DFT results

DFT-PBE predicts that La<sub>4</sub>TeS<sub>3</sub>O<sub>4</sub> (Cm, monoclinic) (+0.5% biaxial strain in the (100) plane) has a theoretical minimum direct energy gap of 1.687 eV.
DFT-r2SCAN gives SnSi<sub>5</sub>C<sub>6</sub> (P31m, trigonal) a theoretical minimum direct energy gap of 2.806 eV.
HSE06@PBE predicts that SnGeSSe (Pmc2<sub>1</sub>, orthorhombic) (+2% biaxial strain in the (001) plane, other dimensions held) has a theoretical minimum direct energy gap of 1.481 eV.
PBE0@PBE predicts that Cs2TeI6 (Fm-3m) (+2.4% shear strain between [110] and [001]) has a theoretical minimum direct energy gap of 2.814 eV.
PBE+D3(BJ) predicts that BiPF<sub>10</sub> (P-1, triclinic) (+2% biaxial strain in the (010) plane) has a theoretical minimum direct energy gap of 1.784 eV.
DFT-PBE gives La<sub>3</sub>Ti<sub>2</sub>N<sub>3</sub>O<sub>4</sub> (I-4m2, tetragonal) (-4.5% biaxial strain in the (001) plane) a theoretical minimum direct energy gap of 1.267 eV.
vdW-DF-cx predicts that gamma-MgH<sub>2</sub> (Pbcn, orthorhombic) (+2% biaxial strain in the (001) plane) has a theoretical minimum direct energy gap of 3.831 eV.
DFT-r2SCAN predicts that BiVO<sub>4</sub> (P4/nbm, tetragonal) has a theoretical minimum direct energy gap of 1.673 eV.
HSE06@PBE predicts that Y<sub>2</sub>O<sub>2</sub>Se (P-3m1, trigonal) (+2% uniaxial strain along [0001]) has a theoretical minimum direct energy gap of 3.200 eV.
DFT-PBE predicts that Ca<sub>2</sub>NCl (P-3m1, trigonal) has a theoretical minimum direct energy gap of 2.297 eV.
revPBE predicts that KBaTiBiO<sub>6</sub> (F-43m, cubic) (at 12 GPa) has a theoretical minimum direct energy gap of 0.884 eV.
PBE0@PBE gives rosiaite-type CaSb<sub>2</sub>O<sub>6</sub> a theoretical minimum direct energy gap of 5.426 eV.
HSE06@PBE gives GaY2BN4 (Pm) a theoretical minimum direct energy gap of 3.053 eV.
GW (G0W0@PBE) predicts that SnSi2O6 (C2) (+2.4% biaxial strain in the (100) plane) has a theoretical minimum direct energy gap of 6.309 eV.
GW (G0W0@PBE) predicts that HgBr<sub>2</sub> (P4<sub>2</sub>/nmc, tetragonal) (-1% biaxial strain in the (001) plane) has a theoretical minimum direct energy gap of 2.415 eV. When unstrained HgBr2 (Cmc21) is measured, the band gap is 3.5 eV (end member of Hg(BrxI1-x)2).
DFT (LDA) predicts that SrGa2Se4 (Cccm) (+2.4% biaxial strain in the (010) plane, other dimensions held) has a theoretical minimum direct energy gap of 2.041 eV.
HSE06@PBE gives cubic BaF<sub>2</sub> a theoretical minimum direct energy gap of 8.822 eV. In the lab, it shows a smallest direct gap of 11.0 eV (far-UV reflectance).
HSE06@PBE gives Mg<sub>4</sub>GeSiO<sub>8</sub> (P3m1, trigonal) a theoretical minimum direct energy gap of 5.823 eV.
revPBE gives ordered Hf<sub>0.5</sub>Zr<sub>0.5</sub>O<sub>2</sub> (Pc, monoclinic) a theoretical minimum direct energy gap of 3.898 eV.
DFT-PBEsol predicts that Cs₂AgInCl₆ double perovskite (#225) (+1.5% biaxial strain in the (001) plane) has a theoretical minimum direct energy gap of 0.734 eV.
PBE+D3(BJ) gives GeSi<sub>5</sub>C<sub>6</sub> (P31m, trigonal) a theoretical minimum direct energy gap of 2.394 eV.
DFT-r2SCAN predicts that ordered GaAs<sub>0.75</sub>P<sub>0.25</sub> (Pmm2, orthorhombic) has a theoretical minimum direct energy gap of 1.236 eV. Measurements on GaAs0.75P0.25 (alloy, F-43m) find a band gap of 1.72 eV (film, photoluminescence).
PBE0@PBE predicts that Be<sub>4</sub>TeO<sub>7</sub> (F-43m, cubic) has a theoretical minimum direct energy gap of 4.016 eV.
HSE06@PBE predicts that ordered Ge<sub>1.5</sub>Si<sub>1.5</sub>N<sub>4</sub> (P-6, hexagonal) (+1% biaxial strain in the (0001) plane) has a theoretical minimum direct energy gap of 4.535 eV.